First-principles data

GGA-PBEsol run on MnP-type NiSi (Pnma), -1.2% biaxial strain in the (001) plane finished: atomic volume = 12 Å³/atom; vs lab value: unstrained NiSi (Pnma): volume = 12.10 Å³/atom (diffraction)
rSCAN run on anatase TiO2 (No. 141), at 12 GPa finished: atomic volume = 11 Å³/atom; vs lab value: TiO2 (I41/amd) at ambient pressure: volume = 12.01 Å³/atom (diffraction)
PBE+D3(BJ) run on Sn2S3Se (Cm) finished: atomic volume = 23 Å³/atom
GGA-PBE run on trigonal LaLuAl2O6 (No. 164) finished: atomic volume = 13 Å³/atom
MACE-MPA-0 (machine-learned potential) run on orthorhombic MgCdZn2O4 (No. 38), +2% [100] uniaxial strain finished: atomic volume = 14 Å³/atom
SevenNet-l3i5 (machine-learned potential) run on tetragonal HfSiO4 (No. 109) finished: atomic volume = 10 Å³/atom; vs lab value: HfSiO4 (I41/amd): volume = 10.73 Å³/atom (diffraction)
GGA-PBEsol run on orthorhombic Ni3Sn2, -2% (001) biaxial strain finished: atomic volume = 14 Å³/atom
PET-MAD-S 1.6 (machine-learned potential) run on hexagonal CaCdSn (No. 189) finished: atomic volume = 26 Å³/atom
Stillinger-Weber (force field) run on trigonal HgZn2SeTe2 (No. 156) finished: atomic volume = 28 Å³/atom
GGA-PBEsol run on SiO2 (I41/amd), -2.4% uniaxial strain along [100] finished: atomic volume = 9 Å³/atom; vs lab value: unstrained SiO2 (P3121): volume = 12.58 Å³/atom (diffraction)
PBE+D3 run on stannite-type Cu2ZnSnSe4, +0.75% (100) biaxial strain finished: atomic volume = 23 Å³/atom; vs lab value: unstrained Cu2ZnSnSe4 (I-42m): volume = 22.93 Å³/atom (diffraction)
LDA run on hcp Fe (remark: doubtful) finished: atomic volume = 10 Å³/atom; vs lab value: Fe (Im-3m): volume = 11.78 Å³/atom (298 K, diffraction)
GFN1-xTB (tight binding) run on cubic Ga4PN3 (No. 215), at 15 GPa finished: atomic volume = 13 Å³/atom
r²SCAN run on orthorhombic TaNbRu2Co2 (No. 44), -0.5% [010] uniaxial strain finished: atomic volume = 14 Å³/atom
rev-vdW-DF2 run on TaMoSeTe3 (P-3m1) finished: atomic volume = 25 Å³/atom
GGA-PBE run on rhombohedral Pb2SSe (No. 166) finished: atomic volume = 29 Å³/atom
Tersoff (force field) run on 51R-SiC, +2% (0001) biaxial strain finished: atomic volume = 10 Å³/atom; vs lab value: unstrained SiC (51-layer polytype, R3m): volume = 10.34 Å³/atom (diffraction)
LDA run on trigonal PbSnCO (No. 156) finished: atomic volume = 19 Å³/atom
LDA run on Al3B5N8 (Pm) finished: atomic volume = 10 Å³/atom
MACE-MPA-0 (machine-learned potential) run on tetragonal CuFe2Co2Ni7 (No. 115) finished: atomic volume = 11 Å³/atom
rVV10 run on orthorhombic Cd2SSe (No. 59), at 1.5 GPa finished: atomic volume = 22 Å³/atom
r²SCAN run on tetragonal Ge2SiC (No. 115), -2% (100) biaxial strain finished: atomic volume = 16 Å³/atom
r²SCAN run on orthorhombic Sr4Fe4O11 (No. 65), -3% [001] uniaxial strain finished: atomic volume = 12 Å³/atom; vs lab value: unstrained Sr4Fe4O11 (Cmmm): volume = 12.17 Å³/atom (diffraction)
r²SCAN run on orthorhombic Pd3Nb2Se8 (No. 55), +2% (001) biaxial strain finished: atomic volume = 24 Å³/atom